GGA-PBE run on CePbSc2O6 (R32, no. 155) (remark: doubtful) finished: CBM effective mass = 7.30 m_e
LDA run on Sr3Te2O9 (R-3c, no. 167) (remark: doubtful) finished: formation energy = -2.3 eV/atom
GGA-PBEsol run on Sr2HfPbO6 (Pmm2, no. 25) finished: CBM effective mass = 0.26 m_e
GGA-PBEsol run on calcite-type FeBO3 (remark: not the ground state; without LO-TO splitting) finished: maximum zone-center phonon frequency (no LO-TO splitting) = 1182 cm⁻¹
GGA-PBE run on Ti6CN5 (C2/m, no. 12), ε_biax = +0.75% in the (100) plane finished: electronic density of states near the Fermi level (within about 0.4 eV) = 0.379 states/eV per atom, E_strained − E_unstrained = 1.823 meV/atom, avg. in-plane stress (+ = tension) = 4.090 GPa
PET-OMat-S (machine-learned potential) run on rocksalt ScAs (Fm-3m, no. 225) (remark: without LO-TO splitting) finished: maximum zone-center phonon frequency (no LO-TO splitting) = 218 cm⁻¹
vdW-DF-cx run on hexagonal BN, +2% strain along [1-100], no Poisson relaxation finished: lowest ω_opt(Γ) (< 0 if imaginary) = 61.06 cm⁻¹
GGA-PBEsol run on rock-salt LaAs (Fm-3m), +1% uniaxial strain along [110] (remark: doubtful) finished: electronic density of states near the Fermi level (within about 0.2 eV) = 0.115 states/eV per atom
GGA-PBEsol run on NiPtCd2Al8 (P2/m, no. 10), ε_biax = +1.5% in the (001) plane finished: electronic density of states near the Fermi level (within about 0.4 eV) = 0.314 states/eV per atom, E_strained − E_unstrained = 3.751 meV/atom, avg. in-plane stress (+ = tension) = 2.267 GPa
r²SCAN run on zinc-blende HgSe (F-43m), -1.2% biaxial strain in the (001) plane (remark: without LO-TO splitting) finished: maximum zone-center phonon frequency (no LO-TO splitting) = 121 cm⁻¹; vs measured: unstrained HgSe (F-43m): highest zone-centre phonon = 132 cm⁻¹ (far-infrared reflectivity)
SevenNet-l3i5 (machine-learned potential) run on Ge3Sb2S3Te3 (Cm, no. 8), ε_biax = +1.5% in the (100) plane finished: average volume per atom = 29 A^3/atom
PET-OMat-S (machine-learned potential) run on FeNiP (Pm, no. 6), ε_biax = +2% in the (010) plane finished: average volume per atom = 11 A^3/atom
r²SCAN run on matlockite-type BaFCl (P4/nmm, no. 129), at a pressure of 1.5 GPa finished: cell parameter a = 4.357 Å, lattice parameter c = 7.159 Å, calculated density = 4.687 g cm⁻³, mean NN distance = 2.811 Å, shortest bond length from Cl to its first coordination sphere = 3.173 Å, maximum distance from Cl to its first-shell neighbors = 3.325 Å; vs measured: BaFCl (tetragonal, P4/nmm) at ambient pressure: density = 4.51 g/cm³ (291 K); BaFCl (PbFCl type, P4/nmm) at ambient pressure: a = 4.394 Å
SevenNet-l3i5 (machine-learned potential) run on ordered Hf0.5Zr0.5 (Pm-3m, no. 221) finished: average volume per atom = 23 A^3/atom
GGA-PBE run on BaPbSn2O6 (P4/mmm, no. 123) (remark: doubtful) finished: hole effective mass (harmonic mean over directions) = 1.415 m_e
GGA-PBEsol run on PbZnS2 (P-6m2, no. 187) (remark: doubtful: it includes the strain energy of another functional's geometry) finished: formation energy = -0.4 eV/atom